First-principles data

MoWSi₄(110) slab (P4/mmm), t_film = 6.8 Å by PBEsol -> average nearest-neighbor distance ⟨dNN⟩ 2.544 Å, height difference between the highest and lowest nuclei in the film 4.608 Å, minimum interatomic distance 2.508 Å
wurtzite ZnO(10-10) slab (P6₃mc), t_film = 5.6 Å by PBEsol+D3(BJ) -> surface energy σ 1.5 J/m^2
AlLaO₃ (Imma), zinc-for-aluminum substitution (Zn(Al)), substitution level 1/8 by optB86b-vdW (remark: doubtful: it includes the strain energy of another functional's geometry) -> substitution energy E_sub 6.6 eV
Si3C2Ge (C2221), (110) surface, 9.1 Å film by HSE03 -> computed bandgap 0.8 eV
MgCd2Pb3O6 (Imm2) by PBE -> orientationally averaged effective hole mass (harmonic average) 1.019 m₀
SnGeSb₂Te₅ (Cm) by PET-OMAD-S (machine-learned potential) -> minimum optical phonon frequency ω_min at the Γ point (imaginary modes negative) -65.94 cm^-1
ZnNiMn₂(110) slab (P4/mmm), t_film = 6.2 Å by PBE -> E_vac − EF 4.4 eV
rock-salt ZrN (Fm-3m), (001) surface, 11.4 Å film by PBEsol -> density of states N(E) averaged over approximately EF ± 0.2 eV 0.345 states/eV per atom
GaAlAsSb (P3m1), (11-20) surface, 4.2 Å film by HSE06@PBE -> computed lowest direct bandgap 2.293 eV
GeSnPCl(11-20) slab (R3m), t_film = 3.9 Å by PBEsol -> electron affinity 3.9 eV
diamond-cubic Ge(001) slab, hydrogen-terminated film, 21.3 Å thick by PBE+D3(BJ) -> IP 4.4 eV
Cu2InAlO4 (P-3m1), (10-10) surface, 8.0 Å film by r2SCAN+D3(BJ)-ATM (remark: doubtful: it includes the strain energy of another functional's geometry) -> surface energy σ 0.8 J/m^2
LiH₂OBr (Cmcm) by SevenNet-0 (machine-learned potential) -> volume 13 Å³/atom; vs expt.: volume = 12.80 Å³/atom (diffraction)
spinel CdIn2O4 (Fd-3m) by PBEsol -> volume 14 Å³/atom; vs expt.: volume = 13.75 Å³/atom (diffraction)
Mo₂AlKO₈(10-10) slab (P-3m1), t_film = 9.7 Å by HSE06@PBE -> electron affinity 5.4 eV
H-phase Ti₂CS by r2SCAN -> density of states N(E) averaged over approximately EF ± 0.2 eV 0.257 states/eV per atom
TaW3GeSi7 (Cm), neutral W vacancy (site 2 of 3), 36-atom cell, from the pure elements by SevenNet-l3i5 (machine-learned potential) -> formation enthalpy 3.0 eV
K₄I₃Cl (Pm-3m), tellurium-for-chlorine substitution (Te(Cl)), substitution level 1/4 by PBE -> unit cell dimension a 7.070 Å, average bond length at the dopant site (6 nearest neighbors) 3.772 Å, atomic volume change ΔΩ/Ω0 1.546 %
Sc₂YN₃(110) slab (I4/mmm), t_film = 4.6 Å by PBEsol -> average nearest-neighbor distance ⟨dNN⟩ 2.152 Å, height difference between the highest and lowest nuclei in the film 2.436 Å, minimum interatomic distance 2.075 Å
WNbGeSi₃(010) slab (Amm2), t_film = 9.2 Å by optB88-vdW -> density of states N(E) averaged over approximately EF ± 0.2 eV 0.567 states/eV per atom
HfVO4 (P-421m), (100) surface, 9.3 Å film by WC (remark: doubtful) -> E_vac − EF 5.0 eV
InAg₃, (111) thin film, thickness t ≈ 10 Å by PBE -> E_vac − EF 4.4 eV
CeBaO₂F₂(11-20) slab (R3m), t_film = 4.1 Å by r2SCAN -> IP 5.4 eV
NiCo₂Fe₃ (P4/mmm) by revTPSS -> density of states N(E) averaged over approximately EF ± 0.4 eV 0.875 states/eV per atom, spin polarisation near the Fermi level -66.36 %, highest spin magnetic moment among all atomic sites 2.833 μB
PbCdTe2 (R-3m), (11-20) surface, 6.6 Å film by PBEsol -> IP 4.6 eV
PtPdZn2 (Cmcm), (001) surface, 8.1 Å film by PET-OMAD-S (machine-learned potential) -> surface energy σ 1.6 J/m^2
Li2ScInO4 (I-4m2), (100) surface, 8.5 Å film by r2SCAN -> computed bandgap 3.1 eV
TaPO(010) slab (P2₁/c), t_film = 5.7 Å by PBE -> electron affinity 4.7 eV
Zn₂CdMg₃O₆ (P1), neutral oxygen vacancy (V(O)) (site 1 of 6), 24-atom host supercell by PBEsol -> average displacement of first-nearest-neighbor atoms away from the defect site -0.042 Å, maximum change in position of a host atom 0.228 Å
MoWS₄ (P-3m1), neutral sulfur vacancy (V(S)) (site 3 of 4), 36-atom host supercell by r2SCAN+rVV10 (remark: doubtful) -> computed maximum gap around the Fermi energy 0.230 eV; vs expt.: undoped MoWS4 (alloy, P63/mmc): band gap = 1.4 eV (photoluminescence at ambient conditions)
AlGa₂SbAs₂(100) slab (Imm2), t_film = 8.3 Å by SevenNet-0 (machine-learned potential) -> surface energy σ 0.5 J/m^2
AgCuSc₂ (Fm-3m) by AM05 -> volume 18 Å³/atom